Calculated properties

## BiMg2VO6 (space group Cmcm)
HSE results
static dielectric constant: 11.9

## BaZnO2 (space group P3121)
r²SCAN results
static dielectric constant: 13.6

## 9R-BaSiO3
r²SCAN results
static dielectric constant: 23.8
experiment: BaSiO3 (P212121): static permittivity = 11.1 (polycrystal, 92.4% dense, Hakki-Coleman resonator)

## AcNbO4 (space group I41/a)
r²SCAN results
static dielectric constant: 14.4

## dolomite-type SrSn(BO3)2
r²SCAN results
static dielectric constant: 8.9

## Dy3CoO6 (space group Cmc21)
r2SCAN, with HSE06's ε∞ results
static dielectric constant: 14.7

## AsSe2 (space group C2)
r2SCAN+D4 results
static dielectric constant: 12.6

## La2Mo2O9 (space group P1)
r²SCAN results
static dielectric constant: 22.4

## CaSi2B2O8 (space group P-1)
r²SCAN results
static dielectric constant: 16.3
experiment: CaSi2B2O8 (Pnma): static permittivity = 6.74 (by parallel-plate capacitance, on a single crystal)

## HfMo2O8 (space group C2/m)
r2SCAN+rVV10 results
static dielectric constant: 15.3

## clinobarylite (BaBe2Si2O7)
r²SCAN results
static dielectric constant: 9.2

## alpha-SnSe (space group Pnma)
r2SCAN+rVV10 results
static dielectric constant: 30.5
experiment: static permittivity = 45 (orthorhombic, distorted NaCl)

## Ba7PbAl16O32 (space group P3)
r2SCAN0 results
static dielectric constant: 11.5

## Ag2VO2(PO4) (space group C2/m)
HSE results
static dielectric constant: 18.9

## PbHf(BO3)2 (space group R-3)
r²SCAN results
static dielectric constant: 21.4

## SmBiO4 (space group C2/c)
r²SCAN results
static dielectric constant: 17.7

## icosahedral boron arsenide (B6As)
r2SCAN+rVV10 results
static dielectric constant: 7.8

## YBi3O6 (space group R-3)
r²SCAN results
static dielectric constant: 35.8

## SrMg2O3 (space group Immm)
r²SCAN results
static dielectric constant: 14.1

## CaMnO3 (space group Pnma)
r2SCAN, with HSE06's ε∞ results
static dielectric constant: 41.3
experiment: static permittivity = 40 (polycrystal, ac impedance)

## CaV2O6 (space group C2/m)
r²SCAN results
static dielectric constant: 11.3
experiment: static permittivity = 10.2 (powder, microwave dielectric measurement)

## ZrNbO4F (space group P2221)
r²SCAN results
static dielectric constant: 26.1

## PrLuO3 perovskite
r²SCAN results
static dielectric constant: 25.2

## RbYO2 (space group R-3m)
r²SCAN results
static dielectric constant: 14.1